First-principles data

| Formula | Space group | Case | Functional | Remark | Result | measured |
|---|---|---|---|---|---|---|
| InAl4As3Sb2 | Imm2 | - | DFT (PBEsol) | - | volume per atom 26.4 Å³/atom | - |
| ZnPbP2 | I-42d | (001) biaxial strain, ε = +3% | DFT (PBEsol) | - | lowest optical-branch frequency at the BZ center (negative for an imaginary mode) 60.86 cm-1 | - |
| ordered WSe0.25Te1.75 | Cm | uniaxially strained by +0.8% along [001] | rVV10 | - | volume per atom 26.1 Å³/atom | - |
| GeS | P3m1 | (0001) biaxial strain, ε = +2% | r2SCAN+rVV10 | - | strain-induced change in total energy 5.467 meV per atom; average in-plane stress (tensile positive) 1.793 GPa | - |
| HfSiO4 | I41/amd | +2% biaxial strain in the (100) plane | r2SCAN meta-GGA | - | lowest optical-branch frequency at the BZ center (negative for an imaginary mode) 137.9 cm-1; average κL at 300 K 13.91 W/(m·K); lattice contribution to the thermal conductivity normal to the c axis at 300 K 13.76 W/(m·K); κph ∥ c at 300 K 14.21 W/(m·K); directionally averaged lattice thermal conductivity at 300 K without isotope scattering 13.99 W/(m·K) | unstrained HfSiO4 (I41/amd): thermal conductivity 11 W/(m K) (polycrystal, 295 K), thermal conductivity 13.3 W/(m K) (polycrystal, 97.6% dense, 303 K, laser flash and hot disk) |
| ZrAuAl | P-6m2 | - | r2SCAN meta-GGA | doubtful: the cell's symmetry or starting geometry may have kept it from a lower structure | density of states within about 0.4 eV of the Fermi energy 0.552 states/eV per atom | - |
| MgMo2O4 | Fd-3m | at a pressure of 9 GPa | WC | - | density of states within about 0.4 eV of the Fermi energy 0.446 states/eV per atom | - |
| ZnAl2SnN4 | Pm | - | r2SCAN meta-GGA | - | hole conductivity effective mass (directional harmonic mean) 0.605 mₑ | - |
| MgTiGa2 | P4/mmm | - | r2SCAN meta-GGA | - | basal-plane ρλ 16.04 10⁻¹⁶ Ω m²; c-axis resistivity–mean free path product 14.11 10⁻¹⁶ Ω m² | - |
| Mn4TlAl | Cmmm | - | HSE06 hybrid DFT | - | lowest optical-branch frequency at the BZ center (negative for an imaginary mode) -75.11 cm-1 | - |
| Ca3Y2ScPt6 | C2 | - | SevenNet-l3i5 (machine-learned potential) | - | G_Hill 24.99 GPa; aggregate Young's modulus Y (VRH) 68.70 GPa; highest Γ-point phonon frequency of the simulation cell 202.8 cm-1; excess enthalpy over a mechanical mixture of Amm2 CaYPt2 and Amm2 CaScPt2 -1.137 meV per atom; Poisson's ratio (Voigt–Reuss–Hill average) 0.375; longitudinal sound speed in the polycrystalline material 3.627 km s⁻¹ | - |
| NaIF6 | R-3 | - | DFT (PBEsol) | doubtful | lowest optical-branch frequency at the BZ center (negative for an imaginary mode) 58.15 cm-1 | - |
| InGaAl2N4 | Amm2 | - | PBEsol on HSE06 bands with spin–orbit coupling | - | one-third of the trace of the electron mobility tensor at 300 K 1053 cm2/V·s; directionally averaged hole mobility at 300 K 74.91 cm2/V·s | - |
| W3TiC2Si2 | P3m1 | - | HSE06 hybrid DFT | - | density of states within about 0.2 eV of the Fermi energy 0.322 states/eV per atom | - |
| HfTi2Pt4As4 | I-42m | - | r2SCAN meta-GGA | - | crystallographic density Dx 10.49 g/cc; average nearest-neighbor distance 2.556 angstrom; lattice parameter a 6.042 angstrom; lattice parameter c 11.75 angstrom; mean distance between the As site and its first-shell neighbors 2.723 angstrom | - |
| CdHgZn2Te4 | Cm | uniaxially strained by -1% along [100] | optB86b-vdW | - | theoretical smallest valence-to-conduction band gap at the same k-point 0.312 eV | - |